Cd2Zn5S7 [R3m] / PET-MAD-S 1.6 (machine-learned potential) (remark: without LO-TO splitting) / highest zone-center phonon: 354 cm⁻¹
WPtBaO6 [P312] / GGA-PBEsol (remark: without LO-TO splitting) / highest zone-center phonon: 743 cm⁻¹
Na2HgSiS4 [I-42m] / GGA-PBEsol (remark: without LO-TO splitting) / highest zone-center phonon: 525 cm⁻¹
wurtzite zinc oxide [P6_3mc] / GGA-PBEsol (remark: without LO-TO splitting) / highest zone-center phonon: 532 cm⁻¹; vs experimental value: highest zone-centre phonon 551.7 cm⁻¹ (single crystal, 10 K, inelastic neutron scattering)